AgZn4Te4Br in Cm, #8
functional: r²SCAN+rVV10
cell volume per atom: 28 Å3/atom

ZrNBr in Pmmn, #59
functional: r²SCAN+D4
density: 4.69 g/cm3
signed distance to the hull of all other phases (positive above): 33 meV atom⁻¹

K2CN2 in P63mc
functional: r2SCAN meta-GGA
density: 1.98 g/cm3
cohesive energy of the solid: 4.30 eV atom⁻¹

Ta2WRu in Fm-3m, #225
functional: DFT (PBEsol)
line resistivity at 8 nm linewidth and 300 K (square cross-section, spin-orbit effects included): 40.9 μΩ·cm

Na2Li3Hg2Bi5 in P3m1, #156
functional: r²SCAN+rVV10, for the best-conducting or the mean polarisation
lowest plasmon energy for the electric field along the most conductive direction or averaged over directions: 11.50 eV

CsGaI3 in P-3m1, #164
functional: r²SCAN+rVV10
E_f: -1.1 eV atom⁻¹

CsSnCl3 in R3c
functional: r²SCAN+rVV10
effective mass of electrons: 1.05 m_e

Ag2WO4 in P1
functional: r2SCAN meta-GGA
magnetic moment: 0.0 Bohr magnetons per atom

RbLaO2 in R-3m
functional: r2SCAN meta-GGA
magnetic moment: 0.0 Bohr magnetons per atom

ZrBr2 in P6_3/mmc, #194
functional: derived from perturbation theory for the dielectric response (r²SCAN)
refractive index for light polarised along the slowest principal axis: 3.50
largest principal value of Z*(Zr): 1.02 e

ZnGa2 in P4/mmm
functional: r2SCAN meta-GGA
density: 6.58 g/cm3
signed distance to the hull of all other phases (positive above): 73 meV atom⁻¹
cohesive energy of the solid: 2.31 eV atom⁻¹
electronic density of states at the Fermi level N(EF): 0.28 per eV per atom

LaNiSi in I4_1md, #109
functional: r²SCAN+rVV10
magnetic moment: 0.0 Bohr magnetons per atom

KLaPd4 in F-43m, #216
functional: r2SCAN meta-GGA
density: 8.46 g/cm3
cohesive energy of the solid: 4.07 eV atom⁻¹
electronic density of states at the Fermi level N(EF): 0.286 per eV per atom

Ba2GaSn in Amm2, #38
functional: r2SCAN meta-GGA
E_f: -0.7 eV atom⁻¹

AgRhS2 in R3m, #160
functional: HSE06 hybrid DFT
theoretical direct band gap: 1.81 eV

AuAlO2 in I-4m2, #119
functional: r2SCAN meta-GGA
averaged hole mass from the r2SCAN meta-GGA: 1.21 m_e
conduction-band density of states effective mass: 0.83 m_e
m*e along the lightest axis: 0.70 m_e
effective electron mass mn* in the direction of largest mass: 0.92 m_e
vertical energy gap from the conduction band edge to the next band up: 3.17 eV
DOS effective mass md* for holes: 2.97 m_e

Mg6Ni16Si7 in Fm-3m, #225
functional: r2SCAN meta-GGA
E_f: -0.5 eV atom⁻¹

KW3Se9 in P1, #1
functional: r²SCAN+rVV10
density: 6.83 g/cm3
cohesive energy of the solid: 4.43 eV atom⁻¹
electronic density of states at the Fermi level N(EF): 0.065 per eV per atom

Ca2Pt2Al in Immm, #71
functional: r2SCAN meta-GGA
E_f: -1.1 eV atom⁻¹

VMnCo3Al in P3m1, transition: Curie
functional: PBE linear response, Monte Carlo
Curie temperature from linear-response exchange parameters: 764 K

LiZnN in F-43m
functional: r2SCAN meta-GGA
E_f: -0.4 eV atom⁻¹
measured: formation enthalpy -137 kJ/mol (powder, high-temperature oxide melt drop solution calorimetry)

β-CrO(OH) in Pmn2_1, #31
functional: r²SCAN+U
largest site-resolved magnetic moment: 2.41 Bohr magnetons
volume magnetization μ0M: 0.00 T
energy by which FM order is favored over the best competing order: -3 meV per magnetic atom

Zn6Ge3Se5S7 in P2221
functional: HSE06 hybrid DFT
theoretical E_gap: 2.5 eV

AgCrGeS4 in C2/m, #12
functional: r²SCANh
energy gap at the r²SCANh level: 2.26 eV
minimum direct gap minus fundamental gap from r2SCANh: 0.00 eV

BaPtH4 in C2/c, #15, start: r²SCAN
functional: G₀W₀@r²SCAN
minimum direct G0W0 band gap (r2SCAN starting point): 4.53 eV
minimum direct gap minus fundamental gap from G0W0 on top of r2SCAN: 0.14 eV

ZrAs in Fm-3m
functional: DFT (PBE)
magnetic moment: 0.0 Bohr magnetons per atom

fcc LaH3
functional: r2SCAN meta-GGA
E_f: -0.7 eV atom⁻¹

Bi4Cd2O7I2 in P2_1, #4
functional: r2SCAN meta-GGA
clamped-ion dielectric permittivity ε(∞): 5.34

fresnoite (Ba2TiSi2O8)
functional: a fit to the RPA's screening (on r²SCAN's bands)
screening wave vector: 1.38 Å⁻¹

Cs2Se2 in Immm, #71
functional: G₀W₀@r²SCAN (with r²SCAN's spin-orbit coupling added)
minimum vertical band gap from one-shot GW with spin-orbit coupling: 3.70 eV
theoretical direct QP gap minus fundamental QP gap (G_0W_0, SOC included): 0.17 eV

CsHfF5 in P4/mmm, #123
functional: r2SCAN meta-GGA
density: 4.45 g/cm3
signed distance to the hull of all other phases (positive above): 64 meV atom⁻¹
cohesive energy of the solid: 5.44 eV atom⁻¹

Ir2Te3 in Pbcn, #60
functional: r2SCAN meta-GGA
shear modulus: 73 GPa
E: 184 GPa